Calculated properties

| Crystal | Symmetry | System | expt. | Theory | Remark | Result |
|---|---|---|---|---|---|---|
| Mo3S2Te4 | P3m1 | on the lattice of Sn3S2Te4 | - | r2SCAN+rVV10 | - | density of states within about 0.2 eV of the Fermi level 0.560 states/eV per atom; spin polarisation near the Fermi level 92.56 %; largest spin moment on one atom 2.158 μB |
| ZnIr2Mn | R-3m | - | - | SOGGA11 | doubtful: it includes the strain energy of another functional's geometry | formation energy -0.17 eV/atom |
| Cu3AgRu2 | Amm2 | uniaxial [001] strain of +3% | - | HSE06 | - | density of states within about 0.2 eV of the Fermi level 0.601 states/eV per atom; energy relative to the unstrained cell 4.861 meV/atom; uniaxial stress, positive in tension 3.676 GPa |
| Cu3Sr2O5 | Immm | - | - | PBEsol | - | volume 12.2 Å³/atom |
| Ag5Co4Nb | P4/mmm | - | - | r²SCAN | - | density of states within about 0.2 eV of the Fermi level 0.512 states/eV per atom; spin polarisation near the Fermi level -36.96 %; largest spin moment on one atom 2.017 μB |
| V2OH2F2 | C2/c | shear strain of +2.4% between the [010] and [001] directions | - | PBEsol+DMFT | - | largest lasting moment of a d shell in the paramagnet 2.084 μB; largest instantaneous moment of a d shell 2.364 μB |
| FeCl2F6 | R-3 | at p = 4.5 GPa | - | SCAN+rVV10 | - | magnetic moment 0.22 μB/atom |
| FeCs2F6 | P-3m1 | FM state | - | PBEsol | - | magnetic moment 0.44 μB/atom |
| PdNi4FeSb | P4/mmm | at the lattice parameters of FePt4PdSb | - | optPBE-vdW | - | density of states within about 0.4 eV of the Fermi level 0.895 states/eV per atom; largest spin moment on one atom 3.171 μB |
| ZrRuOsAl | F-43m | - | - | r²SCAN | - | density of states within about 0.2 eV of the Fermi level 0.825 states/eV per atom; mean Fermi velocity 3.862 10⁵ m/s; shear modulus (Hill average) 90.96 GPa; Young's modulus (Hill average) 239.5 GPa; elastic constant C11 341.2 GPa; elastic constant C12 155.7 GPa |
| C6H5BrN2 | P-1 | at 2 GPa | - | r2SCAN+D4 | doubtful | electron effective mass 2.08 m_e |
| C3H3BrO2 | Cmc21 | at 2 GPa | C3H3BrO2 (Cmc21) at ambient pressure: volume 12.01 Å³/atom (100 K, diffraction) | MACE-MPA-0+D3(BJ) (machine-learned potential) | - | volume 12.0 Å³/atom |